Relaxed structures from a DFT study of Bi on S's site in Sb2S3 (Pnma)

They can include metastable forms and reference structures, such as a clean host or a free molecule. Learned potentials proposed many of the starting structures, and made any amorphous part.

A periodic cell (BiS71Sb48, charge +4, atomic moments summing to 0.7 μB), relaxed in r2SCAN+rVV10:
120
Lattice="0 11.4668 -11.2231 0 -11.4668 -11.2231 -11.522 0 -11.2231" pbc="T T T"
Sb -11.502 3.157 -29.897
Sb -9.542 -1.17 -28.069
Sb -11.519 -4.593 -27.273
S -7.606 1.547 -26.917
S -7.689 -2.272 -26.311
S -9.59 6.25 -25.578
S -9.603 -5.208 -25.529
Sb -9.36 2.706 -25.519
S -9.84 0.538 -24.427
S -5.687 0.554 -24.242
Sb -9.614 -3.165 -24.02
Sb -5.742 -3.171 -24.05
S -7.77 3.445 -23.684
S -11.507 -7.974 -23.414
S -11.518 -4.285 -22.757
S -7.668 -4.251 -22.775
S -7.675 7.226 -22.773
S -11.491 7.211 -22.678
Sb -3.837 1.148 -22.544
Sb -7.662 1.241 -22.463
Sb -11.507 -10.265 -22.437
Sb -9.589 -6.851 -21.724
Sb -5.635 4.636 -21.678
Sb -5.847 -6.768 -21.496
S -9.626 -1.364 -21.471
S -1.92 -1.476 -21.394
S -5.772 -1.398 -21.423
Sb -9.555 4.726 -21.441
S -9.574 10.093 -21.389
S -5.899 2.281 -20.871
S -9.61 2.338 -20.842
S -9.596 -9.111 -20.696
S -1.9 2.35 -20.681
Sb -11.507 -2.501 -20.179
Sb -7.703 -2.474 -20.211
Sb -7.658 9.014 -20.161
Sb -3.901 -2.575 -20.114
Sb -11.448 8.941 -20.099
S -7.66 5.246 -19.853
S -3.9 5.188 -19.945
S -7.692 -6.247 -19.844
S -3.88 -6.207 -19.734
S -11.445 5.242 -19.742
S -11.492 -0.506 -18.613
S -7.692 -0.504 -18.624
S -3.826 -0.544 -18.636
S -0.031 -0.493 -18.594
S -7.649 10.976 -18.561
Sb -3.889 3.11 -18.407
Sb -7.69 -8.318 -18.282
Sb -11.467 3.068 -18.295
Sb -7.682 3.175 -18.323
S -1.914 -3.596 -17.969
S -5.761 -3.48 -17.892
S -9.574 -3.443 -17.849
S -5.739 8.04 -17.812
S -9.589 8.058 -17.849
S -9.652 -7.256 -17.172
S -1.95 4.085 -17.2
S -5.743 -7.198 -17.088
S -1.86 -7.248 -17.125
S -9.567 4.277 -17.08
S -5.766 4.3 -17.133
Sb -1.94 -1.361 -16.968
Sb -9.603 -1.159 -16.855
Sb -5.777 -1.216 -16.886
Sb -5.679 10.319 -16.812
Sb -11.394 -4.521 -16.247
Sb -3.911 6.961 -16.201
Sb -7.637 -4.587 -16.062
Sb -3.86 -4.609 -16.097
Sb -7.702 6.909 -16.041
S -4.055 1.363 -15.939
S -3.76 -10.033 -15.808
S -11.463 1.445 -15.774
S -7.644 1.481 -15.735
Bi -1.557 1.395 -15.328
S -11.503 -2.312 -15.159
S -3.824 -2.326 -15.153
S -7.665 -2.312 -15.094
S -0.036 -2.315 -15.109
S -3.803 9.169 -15.119
Sb -1.864 -8.897 -14.558
Sb -5.629 -8.854 -14.531
Sb -9.563 2.595 -14.493
Sb -5.761 2.606 -14.488
S -1.918 -5.255 -14.335
S -5.741 -5.215 -14.319
S -5.752 6.271 -14.347
S -1.832 6.445 -14.288
Sb -2.062 3.977 -13.813
S -1.878 -10.912 -12.996
S -1.996 0.356 -12.997
S -9.588 0.563 -12.975
S -5.737 0.593 -12.94
Sb -9.591 -3.189 -12.839
Sb -5.75 -3.171 -12.812
Sb -1.927 -3.225 -12.824
Sb -1.895 8.454 -12.476
S -0.118 3.598 -12.289
S -3.806 -7.987 -12.195
S -7.658 3.509 -12.196
S -3.86 3.533 -12.107
S -3.862 -4.298 -11.528
S -3.834 7.189 -11.506
Sb -0.085 1.17 -11.426
Sb -7.69 1.209 -11.254
Sb -3.921 1.197 -11.117
Sb -1.878 -6.88 -10.524
S -5.728 -1.363 -10.203
S -1.911 -1.419 -10.189
Sb -1.939 4.697 -10.09
S -5.72 2.331 -9.49
S -1.906 2.354 -9.365
Sb -3.826 -2.507 -8.927
S -0.001 -6.202 -8.722
S -3.83 -0.503 -7.38
Sb -3.819 3.098 -7.106
S -1.904 -3.435 -6.674
Sb -1.877 -1.18 -5.642

A periodic cell (BiS35Sb24, charge +7), relaxed in r2SCAN+rVV10 with forces of up to 0.17 eV/Å left:
60
Lattice="0 0 -11.2231 0 -11.4668 0 -11.522 0 0" pbc="T T T"
S -5.918 -1.409 -10.265
Sb -9.475 -6.727 -10.17
Sb -5.602 -6.655 -10.199
Sb -1.89 -6.663 -10.211
S -9.678 -1.481 -10.211
S -2.071 -1.255 -10.093
S -5.598 -9.081 -9.709
S -1.785 -9.066 -9.618
S -9.496 -9.048 -9.373
Sb -7.746 -2.726 -9.06
Sb -3.991 -2.496 -9.065
Sb -0.19 -2.529 -8.912
S -11.473 -6.174 -8.53
S -7.513 -6.213 -8.523
S -3.755 -6.214 -8.514
Sb -11.45 -8.414 -7.402
S -7.8 -0.701 -7.445
S -0.014 -0.517 -7.367
Sb -7.476 -8.453 -7.299
S -4.184 -0.552 -7.236
Sb -3.707 -8.409 -6.912
S -9.71 -3.707 -6.816
S -5.908 -3.746 -6.758
S -2.043 -3.443 -6.649
S -9.435 -7.638 -5.941
S -1.756 -7.278 -5.892
S -5.661 -7.239 -5.863
Sb -9.758 -1.514 -5.829
Sb -6.023 -1.517 -5.802
Sb -2.085 -1.199 -5.578
Sb -0.28 -4.602 -5.077
Sb -7.711 -4.777 -4.968
S -6.984 -10.47 -4.881
Sb -4.024 -4.633 -4.875
S -3.704 -9.858 -4.439
Bi -9.491 -10.286 -4.333
S -7.777 -2.411 -4.084
S -4.163 -2.178 -4.052
S -0.002 -2.342 -4.02
Sb -5.696 -8.89 -3.315
S -2.066 -5.086 -3.156
S -5.852 -5.209 -3.12
Sb -2.005 -8.631 -3.019
S -9.674 -5.19 -3.029
Sb -9.551 -7.593 -2.576
S -1.677 -10.83 -1.877
S -9.449 -11.026 -1.826
S -5.7 -10.913 -1.755
Sb -5.856 -3.134 -1.595
Sb -1.991 -3.102 -1.607
S -3.707 -7.942 -1.272
Sb -9.675 -2.969 -1.231
S -7.647 -7.805 -1.001
S -11.385 -7.785 -0.921
S -7.736 -4.288 -0.291
S -3.889 -4.172 -0.332
S -0.123 -4.201 -0.29
Sb -11.429 -10.202 -0.105
Sb -7.551 -10.231 -0.115
Sb -3.752 -10.195 -0.1

A periodic cell (BiS71Sb48, charge +7), relaxed in r2SCAN+rVV10:
120
Lattice="0 11.4668 -11.2231 0 -11.4668 -11.2231 -11.522 0 -11.2231" pbc="T T T"
S -11.41 -0.518 -29.831
Sb -9.537 -1.372 -28.231
Sb -11.499 -4.595 -27.243
S -7.311 1.292 -27.204
Bi -9.787 1.411 -26.699
S -7.664 -2.316 -26.375
S -11.456 -2.3 -26.327
S -9.564 -5.242 -25.55
S -9.588 6.232 -25.432
Sb -9.605 3.89 -24.966
S -9.538 0.432 -24.285
S -5.756 0.593 -24.187
Sb -9.561 -3.206 -24.046
Sb -5.739 -3.156 -23.998
S -7.673 3.583 -23.482
S -11.508 3.581 -23.446
S -11.485 -4.304 -22.774
S -7.641 -4.32 -22.767
S -7.631 7.154 -22.696
Sb -11.486 1.162 -22.605
Sb -7.665 1.236 -22.462
Sb -3.856 1.205 -22.475
Sb -9.609 -6.919 -21.748
Sb -5.657 4.687 -21.489
S -9.576 -1.426 -21.415
S -5.798 -1.371 -21.422
S -1.941 -1.394 -21.351
S -9.562 9.933 -21.389
Sb -9.603 4.69 -21.293
S -5.835 2.321 -20.764
S -9.621 -9.149 -20.658
S -1.923 2.332 -20.677
S -9.599 2.329 -20.645
Sb -11.477 -2.588 -20.241
Sb -7.673 -2.579 -20.204
Sb -3.862 -2.492 -20.157
Sb -7.546 8.809 -20.087
S -7.606 -6.302 -19.952
S -11.499 -6.236 -19.943
S -3.841 5.216 -19.851
S -3.853 -6.262 -19.839
S -7.66 5.234 -19.729
Sb -0.016 3.103 -18.72
S -11.499 -0.624 -18.595
S -7.714 -0.604 -18.59
S -3.907 -0.54 -18.551
S -7.658 10.872 -18.638
Sb -7.567 -8.392 -18.469
Sb -7.686 3.072 -18.324
Sb -3.848 3.138 -18.33
S -9.558 7.875 -17.969
S -9.588 -3.591 -17.914
S -1.891 -3.418 -17.874
S -5.722 7.92 -17.915
S -5.763 -3.514 -17.806
S -9.532 -7.507 -17.211
S -1.901 4.173 -17.195
S -5.716 -7.197 -17.146
S -1.907 -7.21 -17.073
S -9.645 4.193 -17.109
S -5.794 4.244 -17.09
Sb -9.609 -1.358 -16.856
Sb -5.674 10.174 -16.88
Sb -5.854 -1.216 -16.824
Sb -1.992 -1.201 -16.816
Sb -7.554 -4.6 -16.222
Sb -7.612 6.856 -16.079
Sb -3.787 -4.569 -16.019
Sb -3.84 6.817 -16.005
S -3.809 -10.031 -15.752
S -7.772 1.361 -15.821
S -3.946 1.473 -15.722
S -11.467 -2.437 -15.13
S -7.717 -2.39 -15.116
S -3.786 -2.272 -15.082
S -3.828 9.111 -15.067
Sb -9.644 2.499 -14.565
Sb -5.666 -8.862 -14.514
Sb -1.912 -8.929 -14.489
Sb -5.902 2.545 -14.539
S -5.69 -5.203 -14.339
S -1.862 -5.207 -14.291
Sb -2.186 2.608 -14.335
S -5.764 6.248 -14.291
S -1.932 6.199 -14.324
S -1.725 0.478 -13.162
S -1.927 -10.946 -12.96
S -9.642 0.499 -12.987
S -5.847 0.495 -13.017
Sb -5.761 -3.181 -12.793
Sb -1.881 -3.152 -12.783
Sb -1.902 8.247 -12.811
S -3.75 3.39 -12.499
Sb -9.603 -3.008 -12.342
S -3.841 -7.973 -12.207
S -0.005 -8.013 -12.171
S -7.709 3.443 -12.198
S -3.814 -4.26 -11.555
S -3.828 7.203 -11.544
S -0.021 7.155 -11.44
Sb -7.676 1.116 -11.318
Sb -3.856 1.192 -11.269
Sb -0.014 -10.32 -11.219
Sb -1.888 -6.893 -10.515
Sb -5.851 4.585 -10.459
S -5.691 -1.432 -10.157
S -1.833 -1.383 -10.237
Sb -1.967 4.702 -10.212
S -5.61 2.244 -9.651
S -1.903 2.294 -9.646
Sb -3.757 -2.541 -9.002
Sb -0.079 8.894 -8.845
S -0.071 5.198 -8.508
S -3.735 -0.584 -7.382
Sb -3.794 3.138 -7.088
Sb -0.023 3.018 -7.023
S -1.893 -3.573 -6.608
Sb -1.844 -1.274 -5.64
Sb -0.105 -4.642 -5.027
S -0.036 1.37 -4.575

A periodic cell (BiS35Sb24, charge +7), relaxed in r2SCAN+rVV10 with forces of up to 0.15 eV/Å left:
60
Lattice="0 0 -11.2231 0 -11.4668 0 -11.522 0 0" pbc="T T T"
Sb -2.047 -6.744 -10.469
Sb -9.498 -6.698 -10.416
S -5.761 -1.434 -10.124
S -1.883 -1.361 -10.134
S -9.656 -1.348 -10.105
Sb -5.779 -6.765 -10.042
S -5.735 -9.231 -9.561
S -1.907 -9.1 -9.523
S -9.644 -9.048 -9.532
Sb -0.007 -2.807 -9.407
Sb -7.729 -2.542 -8.887
Sb -3.79 -2.535 -8.892
S -0.046 -6.105 -8.805
S -7.725 -6.351 -8.483
S -3.797 -6.363 -8.498
Sb -0.018 -8.427 -8.031
S -7.708 -0.534 -7.292
S -3.802 -0.52 -7.293
S -11.401 -10.814 -7.224
Sb -3.827 -8.659 -7.101
Sb -7.707 -8.668 -7.016
S -9.644 -3.468 -6.617
S -5.746 -3.425 -6.586
S -1.818 -3.418 -6.611
S -1.579 -7.783 -6.079
S -9.923 -7.652 -6.14
S -5.745 -7.341 -5.957
Sb -5.761 -1.105 -5.685
Sb -9.459 -1.35 -5.453
Sb -2.039 -1.301 -5.449
Bi -11.391 -9.62 -5.018
Sb -7.62 -4.595 -4.936
Sb -3.844 -4.585 -4.91
Sb -0.004 -4.638 -4.881
S -7.797 -9.882 -4.528
S -3.88 -9.912 -4.455
S -7.715 -2.307 -3.877
S -3.774 -2.282 -3.882
S -11.503 -2.443 -3.742
Sb -5.849 -8.688 -3.574
S -5.734 -5.114 -3.166
S -9.54 -5.295 -3.098
S -1.953 -5.279 -3.095
Sb -2.221 -8.692 -2.826
Sb -9.457 -8.505 -2.66
S -1.894 -10.953 -1.874
S -9.622 -10.87 -1.853
S -5.831 -10.948 -1.846
Sb -9.52 -3.243 -1.688
Sb -1.96 -3.22 -1.681
Sb -5.734 -3.222 -1.402
S -3.848 -8.088 -1.064
S -7.69 -8.022 -0.994
S -0.001 -7.987 -1.004
S -11.503 -4.28 -0.331
S -7.645 -4.315 -0.237
S -3.809 -4.312 -0.221
Sb -4.039 -10.451 -0.128
Sb -7.587 -10.435 -0.11
Sb -0.018 -10.362 -0.126

A periodic cell (BiS71Sb48, charge +7), relaxed in r2SCAN+rVV10:
120
Lattice="0 11.4668 -11.2231 0 -11.4668 -11.2231 -11.522 0 -11.2231" pbc="T T T"
Sb -11.52 3.136 -30.549
S -11.488 0.751 -29.684
Sb -9.411 -1.266 -27.887
Bi -11.467 1.947 -27.483
Sb -11.505 -4.535 -27.25
S -7.672 1.579 -26.956
S -7.696 -2.246 -26.329
S -11.507 -2.306 -26.177
S -9.565 -5.213 -25.526
S -9.597 6.14 -25.549
Sb -9.417 2.82 -25.058
S -5.758 0.525 -24.274
S -9.582 0.536 -24.176
Sb -9.587 -3.186 -24.001
Sb -5.748 -3.209 -23.932
S -11.475 3.412 -23.39
S -7.649 3.421 -23.448
S -11.506 -4.271 -22.753
S -11.515 7.155 -22.769
S -7.654 7.175 -22.752
S -7.668 -4.317 -22.691
Sb -3.881 1.083 -22.704
Sb -7.672 1.131 -22.316
Sb -9.477 -6.815 -21.876
Sb -9.61 4.615 -21.503
S -5.715 -1.453 -21.384
S -9.558 -1.448 -21.399
Sb -5.673 4.67 -21.407
S -1.837 -1.374 -21.292
S -9.663 10.088 -21.302
S -9.648 -9.079 -20.787
S -1.891 2.402 -20.777
S -9.562 2.267 -20.675
S -5.773 2.294 -20.671
Sb -11.51 8.564 -20.634
S -11.512 -6.085 -20.175
Sb -7.654 -2.6 -20.165
Sb -11.496 -2.548 -20.133
Sb -3.771 -2.521 -20.107
Sb -7.725 8.936 -20.117
S -7.71 -6.397 -19.846
S -3.845 -6.262 -19.813
S -3.77 5.141 -19.817
S -7.682 5.237 -19.795
S -11.504 -0.541 -18.597
S -7.696 -0.548 -18.629
S -3.871 -0.517 -18.517
Sb -3.908 2.974 -18.452
S -7.632 10.938 -18.523
Sb -7.706 3.101 -18.381
Sb -7.624 -8.624 -18.22
S -9.582 -3.509 -17.856
S -5.77 -3.456 -17.801
S -1.846 -3.366 -17.811
S -5.727 8.013 -17.816
S -9.655 8.088 -17.822
S -9.872 -7.656 -17.362
S -1.574 3.774 -17.352
S -5.775 -7.247 -17.149
S -1.92 -7.194 -17.119
S -5.744 4.176 -17.148
S -9.631 4.263 -17.126
Sb -9.61 -1.245 -16.872
Sb -5.848 -1.148 -16.917
Sb -5.651 10.318 -16.917
Sb -2.09 -1.253 -16.655
Sb -11.517 -4.636 -16.136
Sb -7.584 -4.587 -16.111
Sb -7.698 6.887 -16.076
Sb -3.912 6.865 -16.114
Sb -3.79 -4.57 -16.048
S -3.81 -10.043 -15.843
S -7.733 1.407 -15.84
S -3.868 1.548 -15.664
S -11.508 -2.406 -15.091
S -3.799 -2.236 -15.091
S -7.707 -2.377 -15.034
S -3.793 9.085 -15.045
Sb -5.687 -8.864 -14.625
Sb -1.934 -8.856 -14.608
Sb -9.604 2.612 -14.645
Sb -5.88 2.608 -14.618
S -5.663 -5.187 -14.334
S -1.929 -5.203 -14.288
S -1.909 6.141 -14.342
S -5.833 6.277 -14.347
Sb -2.249 2.66 -14.002
S -1.925 -10.981 -13.136
S -9.636 0.504 -13.131
Sb -9.506 -3.246 -12.969
S -5.824 0.508 -13.048
S -1.84 0.478 -12.996
Sb -2 8.22 -12.989
Sb -1.908 -3.173 -12.753
Sb -5.748 -3.203 -12.707
S -0.01 -7.997 -12.314
S -3.872 3.384 -12.292
S -3.848 -8.024 -12.246
S -7.684 3.436 -12.233
Sb -0.008 -10.363 -11.46
S -3.831 -4.309 -11.458
Sb -7.679 1.081 -11.462
S -3.841 7.171 -11.538
Sb -0.036 1.109 -11.16
Sb -3.949 1.127 -11.117
Sb -1.94 -6.863 -10.789
Sb -1.945 4.617 -10.269
S -1.91 -1.453 -10.167
S -5.779 -1.445 -10.156
Sb -5.846 4.61 -10.236
S -5.714 2.221 -9.525
S -1.961 2.249 -9.507
Sb -3.833 -2.589 -8.939
S -0.021 5.156 -8.613
S -3.791 -0.545 -7.403
Sb -3.819 3.086 -7.108
Sb -0.013 3.057 -7.029
S -1.908 -3.502 -6.639
Sb -1.875 -1.242 -5.644
S -0.011 1.453 -4.605

A periodic cell (BiS35Sb24, charge +7), relaxed in r2SCAN+rVV10 with forces of up to 0.19 eV/Å left:
60
Lattice="0 0 -11.2231 0 -11.4668 0 -11.522 0 0" pbc="T T T"
Sb -9.522 -6.803 -10.577
Sb -1.981 -6.773 -10.572
Sb -5.748 -6.741 -10.186
S -9.585 -1.385 -10.156
S -5.791 -1.343 -10.065
S -1.914 -1.286 -10.062
S -5.713 -9.215 -9.742
S -9.604 -9.121 -9.541
S -1.974 -9.102 -9.542
Sb -0.007 -2.622 -9.203
Sb -7.684 -2.613 -8.991
S -0.02 -6.134 -8.901
Sb -3.81 -2.45 -8.777
S -7.67 -6.336 -8.629
S -3.839 -6.281 -8.616
Sb -0.033 -8.416 -8.156
S -7.81 -0.643 -7.193
S -3.843 -0.476 -7.23
Sb -7.682 -8.456 -7.045
Sb -3.801 -8.419 -7.044
S -11.237 -0.381 -6.946
S -9.594 -3.882 -6.803
S -5.724 -3.472 -6.484
S -1.909 -3.421 -6.522
S -9.686 -7.285 -6.089
S -1.776 -7.335 -6.018
S -5.759 -7.207 -5.88
Sb -9.567 -1.76 -5.797
Sb -5.767 -1.171 -5.537
Bi -11.401 -9.193 -5.397
Sb -1.962 -1.211 -5.449
Sb -3.826 -4.523 -4.886
Sb -7.614 -4.683 -4.783
Sb -0.003 -4.704 -4.73
S -7.76 -9.92 -4.507
S -3.86 -9.907 -4.497
S -11.333 -2.313 -3.943
S -7.868 -2.275 -3.95
S -3.822 -2.303 -3.754
Sb -5.809 -8.705 -3.532
S -9.595 -5.285 -2.978
S -5.782 -5.152 -3.037
S -1.852 -5.175 -2.978
Sb -9.423 -8.792 -2.854
Sb -2.131 -8.819 -2.939
S -9.66 -11.037 -1.884
S -5.803 -10.967 -1.888
S -1.854 -11.044 -1.929
Sb -1.971 -3.119 -1.568
Sb -9.56 -3.205 -1.527
Sb -5.756 -3.165 -1.504
S -3.763 -8.113 -1.194
S -7.739 -8.052 -1.149
S -0.004 -8.026 -1.001
S -3.82 -4.173 -0.256
Sb -3.988 -10.461 -0.202
Sb -0.005 -10.42 -0.191
S -7.664 -4.264 -0.186
Sb -7.539 -10.426 -0.132
S -0.008 -4.196 -0.149

A periodic cell (BiS71Sb48, charge +7), relaxed in r2SCAN+rVV10 with forces of up to 0.11 eV/Å left:
120
Lattice="0 11.4668 -11.2231 0 -11.4668 -11.2231 -11.522 0 -11.2231" pbc="T T T"
S -10.787 0.373 -29.029
Sb -9.439 -1.505 -28.238
Bi -11.432 2.616 -27.628
S -7.625 1.496 -26.962
S -11.359 -2.212 -26.492
S -7.811 -2.174 -26.48
S -9.602 -5.199 -25.589
S -9.588 6.179 -25.562
Sb -9.291 2.495 -25.289
S -5.712 0.49 -24.334
S -9.65 0.362 -24.239
Sb -9.608 -3.221 -23.962
Sb -5.82 -3.153 -23.945
S -7.688 3.341 -23.609
S -11.515 3.377 -23.462
S -11.512 -4.335 -22.759
S -7.715 -4.343 -22.718
Sb -3.87 1.061 -22.749
Sb -7.601 1.114 -22.343
Sb -9.549 -6.897 -21.928
Sb -9.638 4.551 -21.676
Sb -5.737 4.619 -21.554
S -9.602 -1.493 -21.42
S -5.78 -1.458 -21.44
S -1.86 -1.356 -21.324
S -9.663 10.045 -21.349
S -9.632 -9.142 -20.766
S -9.554 2.237 -20.778
S -5.8 2.24 -20.829
S -1.939 2.325 -20.78
Sb -7.697 8.823 -20.307
Sb -7.678 -2.599 -20.169
Sb -11.514 -2.577 -20.142
Sb -3.797 -2.496 -20.118
S -3.877 5.164 -19.963
S -7.678 -6.353 -19.924
S -3.844 -6.253 -19.916
S -7.686 5.205 -19.934
Sb -0.038 3.044 -19.386
S -7.718 -0.533 -18.676
S -3.908 -0.464 -18.608
S -7.64 10.855 -18.614
Sb -7.695 3.133 -18.422
Sb -7.672 -8.416 -18.308
Sb -3.875 3.148 -18.289
S -9.644 7.88 -18.101
S -9.596 -3.493 -17.854
S -1.873 -3.322 -17.895
S -5.772 -3.428 -17.837
S -5.718 7.986 -17.847
S -9.596 -7.171 -17.279
S -1.942 4.315 -17.269
S -5.745 -7.224 -17.161
S -1.897 -7.185 -17.213
S -9.626 4.273 -17.216
S -5.827 4.3 -17.145
Sb -5.813 -1.106 -16.99
Sb -5.672 10.297 -16.983
Sb -9.626 -1.215 -16.91
Sb -2.033 -1.191 -16.717
Sb -3.801 -4.516 -16.169
Sb -7.639 -4.593 -16.087
Sb -0.001 -4.58 -16.103
Sb -7.661 6.856 -16.095
Sb -3.878 6.881 -16.131
S -3.78 -10.04 -15.903
S -7.748 1.441 -15.894
S -3.917 1.543 -15.732
S -3.766 -2.219 -15.154
S -11.52 -2.36 -15.093
S -3.833 9.125 -15.067
S -7.703 -2.361 -15.013
Sb -5.642 -8.883 -14.654
Sb -1.908 -8.849 -14.69
Sb -9.625 2.618 -14.68
Sb -5.906 2.602 -14.617
S -5.642 -5.177 -14.382
S -1.864 -5.135 -14.385
S -5.872 6.317 -14.356
S -1.926 6.197 -14.345
Sb -2.241 2.589 -14.087
S -1.901 -10.977 -13.212
S -9.632 0.485 -13.203
S -1.884 0.425 -13.053
S -5.828 0.498 -13.104
Sb -9.514 -3.174 -13.044
Sb -2.037 8.282 -13.008
Sb -5.721 -3.17 -12.844
Sb -1.872 -3.158 -12.757
S -3.86 3.362 -12.374
S -3.809 -8.06 -12.316
S -0.01 -8.018 -12.318
S -7.726 3.405 -12.289
Sb -0.011 -10.401 -11.554
S -3.758 -4.285 -11.566
S -7.62 -4.23 -11.596
S -3.916 7.216 -11.596
S -0.041 7.166 -11.622
Sb -7.673 1.064 -11.51
Sb -0.016 1.084 -11.25
Sb -3.925 1.126 -11.15
Sb -2.008 -6.891 -10.741
Sb -1.898 4.561 -10.434
Sb -5.811 4.613 -10.307
S -1.907 -1.477 -10.209
S -5.748 -1.423 -10.204
S -5.722 2.231 -9.588
S -1.982 2.239 -9.557
Sb -0.029 8.537 -9.479
Sb -3.84 -2.597 -8.979
S -0.013 -6.172 -8.942
S -0.001 5.123 -8.752
S -3.793 -0.549 -7.454
S 0.001 -0.557 -7.404
Sb -3.829 3.132 -7.205
Sb -0.005 3.058 -7.132
S -1.925 -3.5 -6.614
Sb -1.915 -1.219 -5.656
Sb -0.018 -4.602 -4.915
S 0 1.459 -4.693

A periodic cell (BiS35Sb24, charge +6, atomic moments summing to 0.7 μB), relaxed in r2SCAN+rVV10 with forces of up to 0.13 eV/Å left:
60
Lattice="0 0 -11.2231 0 -11.4668 0 -11.522 0 0" pbc="T T T"
Sb -2.023 -6.772 -10.415
Sb -9.491 -6.742 -10.398
S -5.781 -1.466 -10.129
S -9.667 -1.371 -10.096
S -1.9 -1.387 -10.141
Sb -5.764 -6.799 -10.016
S -9.578 -9.111 -9.563
S -5.748 -9.263 -9.543
S -1.933 -9.136 -9.538
Sb -0.019 -2.833 -9.408
Sb -7.744 -2.563 -8.868
Sb -3.807 -2.564 -8.897
S -0.017 -6.082 -8.825
S -7.728 -6.363 -8.466
S -3.795 -6.378 -8.473
Sb -11.509 -8.45 -8.014
S -7.71 -0.548 -7.298
S -3.818 -0.543 -7.314
S -11.398 -10.908 -7.054
Sb -3.813 -8.669 -6.975
Sb -7.71 -8.643 -6.952
S -9.659 -3.439 -6.611
S -5.754 -3.45 -6.6
S -1.836 -3.426 -6.619
S -9.874 -7.585 -6.06
S -1.614 -7.706 -6.034
S -5.745 -7.345 -5.906
Sb -5.76 -1.139 -5.689
Sb -2.058 -1.302 -5.455
Sb -9.46 -1.314 -5.44
Bi -11.439 -9.513 -4.972
Sb -11.519 -4.618 -4.893
Sb -7.632 -4.615 -4.912
Sb -3.85 -4.613 -4.909
S -7.766 -9.942 -4.491
S -3.84 -9.945 -4.453
S -7.689 -2.332 -3.871
S -3.803 -2.319 -3.884
S -11.517 -2.426 -3.749
Sb -5.808 -8.789 -3.477
S -5.74 -5.151 -3.161
S -9.556 -5.285 -3.106
S -1.953 -5.279 -3.103
Sb -2.191 -8.646 -2.757
Sb -9.386 -8.614 -2.677
S -1.888 -10.93 -1.858
S -5.788 -10.975 -1.824
S -9.611 -10.92 -1.82
Sb -9.52 -3.235 -1.693
Sb -1.976 -3.222 -1.682
Sb -5.748 -3.238 -1.412
S -7.643 -8.061 -1.009
S -3.878 -8.095 -1.036
S 0 -8.009 -1.004
S -11.507 -4.278 -0.355
S -7.659 -4.338 -0.253
S -3.822 -4.33 -0.238
Sb -3.986 -10.448 -0.093
Sb -0.006 -10.363 -0.086
Sb -7.552 -10.437 -0.041

A periodic cell (BiS71Sb48, charge +6, atomic moments summing to 0.7 μB), relaxed in r2SCAN+rVV10:
120
Lattice="0 11.4668 -11.2231 0 -11.4668 -11.2231 -11.522 0 -11.2231" pbc="T T T"
Sb -9.408 -1.212 -27.872
Bi -11.512 2.103 -27.483
Sb -11.511 -4.507 -27.268
S -7.69 1.574 -26.912
S -7.673 -2.241 -26.318
S -11.513 -2.282 -26.185
S -9.571 -5.185 -25.528
S -9.602 6.159 -25.542
Sb -9.35 2.758 -25.126
S -5.754 0.516 -24.268
S -9.628 0.528 -24.179
Sb -9.589 -3.152 -24.011
Sb -5.759 -3.189 -23.931
S -7.638 3.413 -23.459
S -11.501 3.432 -23.378
S -11.516 -4.23 -22.785
S -11.518 7.171 -22.756
Sb -11.518 -10.342 -22.669
S -7.674 -4.297 -22.691
Sb -3.86 1.094 -22.689
S -7.663 7.181 -22.747
Sb -7.606 1.147 -22.296
Sb -9.535 -6.826 -21.915
Sb -9.604 4.613 -21.512
Sb -5.867 -6.842 -21.446
S -9.577 -1.44 -21.394
S -5.725 -1.438 -21.373
Sb -5.663 4.644 -21.433
S -1.835 -1.348 -21.268
S -9.662 10.109 -21.289
S -9.618 -9.097 -20.832
S -1.914 2.372 -20.83
S -9.546 2.276 -20.678
S -5.776 2.264 -20.716
Sb -11.509 8.583 -20.62
S -11.517 -6.046 -20.24
Sb -11.506 -2.552 -20.151
Sb -7.662 -2.59 -20.164
Sb -3.773 -2.507 -20.09
Sb -7.726 8.955 -20.096
S -7.744 -6.364 -19.839
S -3.868 -6.241 -19.812
S -3.772 5.121 -19.835
S -7.668 5.236 -19.817
Sb 0.001 3.147 -19.348
S -11.516 -0.54 -18.603
S -7.712 -0.535 -18.632
S -3.888 -0.5 -18.52
S -7.626 10.964 -18.523
Sb -7.679 3.126 -18.364
S 0 0.661 -18.303
Sb -3.837 2.987 -18.296
Sb -11.52 3.068 -18.265
Sb -7.672 -8.525 -18.236
S -9.597 -3.495 -17.851
S -5.785 -3.446 -17.804
S -1.856 -3.336 -17.801
S -5.722 8.023 -17.808
S -9.652 8.128 -17.804
S -9.854 -7.524 -17.305
S -1.662 3.952 -17.297
S -5.792 -7.23 -17.134
S -1.915 -7.189 -17.133
S -5.724 4.235 -17.131
S -9.612 4.275 -17.132
Sb -9.624 -1.227 -16.875
Sb -5.86 -1.138 -16.917
Sb -5.648 10.329 -16.917
Sb -2.102 -1.209 -16.644
Sb -11.519 -4.615 -16.13
Sb -7.601 -4.585 -16.1
Sb -3.795 -4.563 -16.054
Sb -7.704 6.904 -16.061
Sb -3.902 6.877 -16.094
S -3.81 -10.041 -15.844
S -7.716 1.43 -15.839
S -3.834 1.574 -15.665
S -11.514 -2.381 -15.089
S -3.839 -2.244 -15.086
S -7.716 -2.366 -15.033
S -3.793 9.101 -15.032
Sb -5.673 -8.873 -14.595
Sb -1.929 -8.86 -14.613
Sb -9.599 2.611 -14.618
Sb -5.864 2.602 -14.584
S -5.684 -5.189 -14.331
S -1.932 -5.189 -14.304
S -1.911 6.169 -14.315
S -5.828 6.288 -14.332
Sb -2.218 2.727 -13.95
S -1.918 -10.968 -13.134
S -9.607 0.504 -13.134
Sb -9.507 -3.233 -12.958
S -5.778 0.515 -13.042
S -1.867 0.519 -12.974
Sb -2.012 8.248 -12.965
Sb -1.927 -3.152 -12.785
Sb -5.761 -3.199 -12.714
S -3.858 -8.033 -12.274
S -0.011 -7.991 -12.32
S -7.668 3.433 -12.267
S -3.885 3.404 -12.249
S -3.841 -4.298 -11.474
Sb -7.671 1.095 -11.462
S -3.849 7.192 -11.524
Sb -0.008 1.135 -11.161
Sb -3.933 1.142 -11.085
Sb -1.97 -6.845 -10.733
Sb -1.936 4.614 -10.27
S -5.781 -1.443 -10.155
S -1.921 -1.446 -10.172
S -5.737 2.245 -9.503
S -1.973 2.271 -9.464
Sb -3.837 -2.587 -8.946
S -0.006 5.166 -8.619
S -3.797 -0.534 -7.414
Sb -3.836 3.114 -7.127
S -1.911 -3.498 -6.63
Sb -1.88 -1.228 -5.658
S 0 1.463 -4.611
